cubic Cr3HfN4 [Pm-3m, no. 221] by PBEsol (remark: not the ground state) -> volume 10 Å³/atom
TaSbO5 [P1], P1 order with 33% unlike pairs by WC (remark: doubtful: it includes the strain energy of another functional's geometry) -> energy relative to the Pm order -25.37 meV/atom
orthorhombic B2GaMn2 [Cmmm, no. 65] by PBEsol -> formation energy -0.4 eV/atom
orthorhombic AlLaO3 [Imma, no. 74], P = 2 GPa by PET-OMAD-S (machine-learned potential) -> volume 11 Å³/atom; vs experiment: AlLaO3 (Pm-3m) at ambient pressure: volume 11.08 Å³/atom (diffraction)